DFT results

r2SCAN+rVV10 predicts that In2Po in P-3m1, No. 164 has an average volume per atom of 31.7 A^3/atom. r2SCAN predicts that Sn3Cu2Tl2Se8 in C2/m, No. 12 has an average volume per atom of 28.6 A^3/atom. r2SCAN gives AlLiK2F6 in P-3m1, No. 164 an average volume per atom of 13.3 A^3/atom. As measured, AlLiK2F6 (Fm-3m) has a volume of 12.06 Å³/atom (diffraction). r2SCAN predicts that LiSr2CuH6 in P4/mmm has an average volume per atom of 10.8 A^3/atom. BEEF-vdW gives PaBiO4 in Pmmn, No. 59 an average volume per atom of 14.2 A^3/atom. r2SCAN+rVV10 gives RbBCl4 in I41/a, No. 88 an average volume per atom of 26.5 A^3/atom. vdW-DF3-opt2 gives TaSeS in P3m1, No. 156 an average volume per atom of 20.2 A^3/atom. r2SCAN+rVV10 gives PbSn2SeS2 in I4/mmm an average volume per atom of 25.9 A^3/atom. optB86b-vdW predicts that Ge2Br3Cl in P21 has an average volume per atom of 29.0 A^3/atom. r2SCAN+rVV10 gives SnGaSr2N in P21/m, No. 11 an average volume per atom of 25.3 A^3/atom. r2SCAN predicts that W2B in I4/m has an average volume per atom of 12.3 A^3/atom. As measured, W2B (I4/mcm) has a volume of 12.26 Å³/atom (diffraction). r2SCAN+rVV10 gives RbKO in P-62m an average volume per atom of 20.6 A^3/atom.